hexagonal NbSe2 (P63/mmc, No. 194) by PBE+D3(BJ) -> enthalpy of formation -0.9 eV/atom
marcasite FeTe2 (Pnnm) by DFT (PBE) (remark: doubtful: it includes the strain energy of another functional's geometry) -> enthalpy of formation -0.2 eV/atom; vs experiment: formation enthalpy -17.3 kcal/mol (ε, 298 K)
orthorhombic YSc2In2N5 (Imm2, No. 44) by MACE-MPA-0 (machine-learned potential) -> enthalpy of formation -1.0 eV/atom
TiMo2Si6 (C222) by PET-OMat-S (machine-learned potential) -> enthalpy of formation -0.5 eV/atom
monoclinic ZnCd3S2Se2 (Pm, No. 6) by DFT (PBEsol) (remark: doubtful: it includes the strain energy of another functional's geometry) -> enthalpy of formation -0.6 eV/atom
monoclinic SnPt2SSe5 (Cm, No. 8), atomically thin sheet, 1 layer thick by PET-OMat-S (machine-learned potential) (remark: doubtful: it includes the strain energy of another functional's geometry) -> enthalpy of formation -0.4 eV/atom
monoclinic ordered PtS0.5Se1.5 (P2/m, No. 10) by rev-vdW-DF2 (remark: doubtful: it includes the strain energy of another functional's geometry) -> enthalpy of formation -0.4 eV/atom
SnGeSi14 (Amm2) by DFT (PBEsol) -> enthalpy of formation 0.0 eV/atom
monoclinic Ni2Cu3 (C2/m, No. 12) by SevenNet-l3i5 (machine-learned potential) -> enthalpy of formation 0.0 eV/atom
monoclinic ordered Mo0.25W0.75Te2 (Pm, No. 6) by MS2 (remark: doubtful: it includes the strain energy of another functional's geometry) -> enthalpy of formation -0.2 eV/atom
Heusler Co2MnSi (Fm-3m) by MACE-MPA-0 (machine-learned potential) -> enthalpy of formation -0.5 eV/atom; vs experiment: formation enthalpy -169.6 kJ/mol (powder, 298 K, high-temperature direct synthesis calorimetry)
orthorhombic Ti3Sn (Cmcm, No. 63) by DFT (PBE) -> enthalpy of formation -0.3 eV/atom
rhombohedral BiSbSe2Te (R3m, No. 160) by rVV10 -> enthalpy of formation -0.2 eV/atom
BaPbO3 (Imma) by DFT-LDA -> enthalpy of formation -2.1 eV/atom
orthorhombic MgHfTiO5 (Amm2, No. 38) by SCAN (remark: doubtful: it includes the strain energy of another functional's geometry) -> enthalpy of formation -3.5 eV/atom
monoclinic ordered Hf0.5Zr0.5S2 (P2/m, No. 10) by r²SCAN+D3(BJ)-ATM -> enthalpy of formation -1.9 eV/atom
monoclinic HfW2MoN4 (Pm, No. 6) by rVV10 (remark: doubtful: it includes the strain energy of another functional's geometry) -> enthalpy of formation -0.6 eV/atom
tetragonal Cs2NaScF6 (P4/mmm, No. 123) by DFT (PBE) -> enthalpy of formation -3.3 eV/atom
rhombohedral GaAl2InO6 (R3, No. 146) by DFT-LDA -> enthalpy of formation -2.7 eV/atom
trigonal LiAg2 (P-3m1, No. 164) by optB88-vdW -> enthalpy of formation -0.1 eV/atom
orthorhombic LiSbF2Br2 (Pmn21, No. 31) by rSCAN (remark: doubtful: it includes the strain energy of another functional's geometry) -> enthalpy of formation -1.9 eV/atom
gamma''-Ni3Nb (I4/mmm) by DFT (PBEsol) (remark: doubtful: it includes the strain energy of another functional's geometry) -> enthalpy of formation -0.3 eV/atom; vs experiment: Ni3Nb (Pmmn): formation enthalpy -130 kJ/mol (give or take 0.049, by calorimetry)
cubic Li4Mg4As3P (P-43m, No. 215) by MS2 (remark: doubtful: it includes the strain energy of another functional's geometry) -> enthalpy of formation -0.8 eV/atom
monoclinic Ge3CSi6 (Cm, No. 8) by DFT (PBE) -> enthalpy of formation 0.2 eV/atom